compound  space group  system  method  cell volume per atom [Å^3/atom]  measured
AlB₃N₄  Pmm2  at a pressure of 4 GPa  GFN1-xTB (tight binding)  9.7  -
β-FeSO₄  -  +3% strain applied along the [001] axis  MACE-MPA-0 (machine-learned potential)  12.7  unstrained FeSO4 (Pnma): volume = 11.81 Å³/atom (293 K, diffraction)
TaMo3S8  Imm2  +1.5% biaxial strain in the (010) plane  LDA  17.5  -
ordered Zr₁.₅Ti₁.₅InC  P-4m2  -  PBEsol  16.8  -